First-principles data

tetragonal BaRhSi3 (I4mm, no. 107) / LDA / density of states within about 0.2 eV of the Fermi level 0.360 states/eV per atom
cubic SrZn2In (F-43m, no. 216), on the lattice of SrMg2In / HISS (remark: without LO-TO splitting) / highest zone-center phonon frequency 129 cm-1
fluorite-type stannic oxide (Fm-3m, no. 225) / PBEsol+D3(BJ) (remark: doubtful: it includes the strain energy of another functional's geometry) / formation energy -1.6 eV/atom; vs experimental value: SnO2 (tetragonal, P42/mnm): formation enthalpy = -580.7 kJ/mol (298 K)
monoclinic Bi3SbS3Te3 (Pm, no. 6) / r2SCAN+D3(BJ) / lowest optical phonon at the zone centre (negative if imaginary) -54.12 cm⁻¹
trigonal CrTiAs2 (P-3m1, no. 164) / HSE06 / density of states within about 0.4 eV of the Fermi level 0.402 states/eV per atom / largest spin moment on one atom 3.336 μB
monoclinic W2O2ClF5 (C2/m, no. 12) / r2SCAN+rVV10 (remark: doubtful: the cell and its end members may not have kept one structure) / energy of mixing from WOF3 and WOCl3 in the Cmcm structure 53.01 meV/atom
tetragonal KTl2TaSe4 (I-42m, no. 121) / LDA / mean electron effective mass 0.93 m_e
Zr2N2S (P-3m1) / r²SCAN / bulk modulus 169 GPa
Zr4Al (I4/m) / r2SCAN-L / volume 22 Å³/atom
tetragonal LaCuAl2Ga (I4mm, no. 107), -3% biaxial strain in the (001) plane / LDA / calculated band gap 0.0 eV
monoclinic TaWIr10 (C2/m, no. 12) / PBEsol / volume 14 Å³/atom
Mg4Hg2Te3S3 (P1) / HSE06 / calculated band gap 1.9 eV
hexagonal Sc4SnC2Sb (P-6m2, no. 187) / HSE06 / bulk modulus 105 GPa
trigonal SnPt2S4Se2 (P3m1, no. 156), +3% uniaxial strain along [1-100] / r2SCAN+D3(BJ) / lowest optical phonon at the zone centre (negative if imaginary) 24.24 cm⁻¹
orthorhombic TiFeO3 (Amm2, no. 38) / PBEsol / volume 11 Å³/atom; vs experimental value: TiFeO3 (R-3): volume = 10.53 Å³/atom (diffraction)
monoclinic Al2Si2AsP (Cm, no. 8) / AM05 / volume 21 Å³/atom